| compound | space group | system | theory | remark | result | measured |
|---|---|---|---|---|---|---|
| orthorhombic ordered Ga0.2Al0.8N | Imm2, No. 44 | C_N (next to 2 Al and 2 Ga), with 20% carbon | DFT (PBE) | doubtful | calculated largest gap near EF 1.324 eV | - |
| antiferrodistortive strontium titanate | - | - | HSE06 hybrid DFT | - | calculated largest gap near EF 3.347 eV; calculated HOMO-LUMO energy gap ΔEHL 3.347 eV | band gap = 3.25 eV (perovskite, single crystal, 8 K, time-gated photoluminescence) |
| ordered In0.5Ga0.5O | - | atomically thin sheet | PBEsol+D3(BJ) | - | calculated largest gap near EF 0.738 eV; calculated HOMO-LUMO energy gap ΔEHL 0.738 eV | - |
| monoclinic ordered Sn0.2Si0.8C | Cm, No. 8 | V_C[0] (site 4 of 5), supercell of 30 atoms | HSE06+D3(BJ) | doubtful: the moment doesn't fit the electron count, so bands are partly filled on this k-mesh | calculated largest gap near EF 1.152 eV; calculated HOMO-LUMO energy gap ΔEHL 0.000 eV; total magnetic moment per cell 0.999 μ_B; maximum site-projected spin moment 0.211 μ_B | - |
| Sn2ZrPtS4Se4 | - | neutral Sn-on-Se antisite (next to 2 Sn and 1 Zr) in a sheet, 36-atom cell | HSE06 hybrid DFT | - | calculated largest gap near EF 0.660 eV | - |
| SnGeO2 | P4/nmm | neutral Sn-on-Ge antisite, 32-atom cell | HSEsol | - | calculated largest gap near EF 0.959 eV; calculated HOMO-LUMO energy gap ΔEHL 0.959 eV | - |
| hexagonal ordered W0.5Mo0.5Se2 | P-6m2, No. 187 | - | PBE+D3(BJ) | - | calculated largest gap near EF 0.775 eV; calculated HOMO-LUMO energy gap ΔEHL 0.775 eV | W0.5Mo0.5Se2 (monolayer, P63/mmc): optical gap = 1.57 eV (monolayer, 300 K, photoluminescence) |
| orthorhombic InSc2N3 | Amm2, No. 38 | - | DFT (PBEsol) | - | calculated largest gap near EF 1.100 eV; calculated HOMO-LUMO energy gap ΔEHL 1.100 eV | - |
| triclinic ordered Sb2Se1.5Te1.5 | P-1, No. 2 | - | PBE0@PBE | - | calculated largest gap near EF 1.135 eV; calculated HOMO-LUMO energy gap ΔEHL 1.135 eV | Sb2Se1.5Te1.5 (alloy): optical gap = 0.09 eV (optical properties) |
| tetragonal BaLi2GeS4 | I-42m, No. 121 | V_Li[0], supercell of 32 atoms | DFT (PBE) | - | calculated largest gap near EF 2.151 eV; calculated HOMO-LUMO energy gap ΔEHL 0.000 eV | undoped BaLi2GeS4 (tetragonal, I-42m): band gap = 3.66 eV |
| tetragonal LuSH | P4/nmm, No. 129 | H_i[0], supercell of 24 atoms | RPBE | - | calculated largest gap near EF 0.566 eV; calculated HOMO-LUMO energy gap ΔEHL 0.000 eV | - |
| Mo4S3Se5 | P3m1 | P substituting for Se (site 5 of 5), 6.67% P | GFN1-xTB (tight binding) | doubtful: it relaxed to a cell whose proportions differ from the given one's by over 8% | calculated largest gap near EF 0.563 eV; calculated HOMO-LUMO energy gap ΔEHL 0.000 eV | - |
| orthorhombic ordered AlP0.4As0.4Sb0.2 | Imm2, No. 44 | Si_P (site 1 of 2), 1 out of 6 | r2SCAN meta-GGA | doubtful: the moment doesn't fit the electron count, so bands are partly filled on this k-mesh | calculated largest gap near EF 1.109 eV; calculated HOMO-LUMO energy gap ΔEHL 0.000 eV | - |
| MgZn3S4 | P3m1 | - | r²SCAN+D3(BJ) | - | calculated largest gap near EF 2.918 eV; calculated HOMO-LUMO energy gap ΔEHL 2.918 eV | Zn0.75Mg0.25S (alloy, P63mc): band gap = 3.95 eV (film, 300 K, optical transmission) |
| trigonal SnSSe | P3m1, No. 156 | - | HSE06@PBE | - | calculated largest gap near EF 0.920 eV; calculated HOMO-LUMO energy gap ΔEHL 0.920 eV | SnSSe (alloy, P-3m1): band gap = 1.59 eV (nanostructure, diffuse reflectance) |
| monoclinic Cs2Te3 | Cc, No. 9 | V_Te[0] (7-fold site), supercell of 30 atoms | DFT (PBE) | - | calculated largest gap near EF 0.478 eV; calculated HOMO-LUMO energy gap ΔEHL 0.478 eV | - |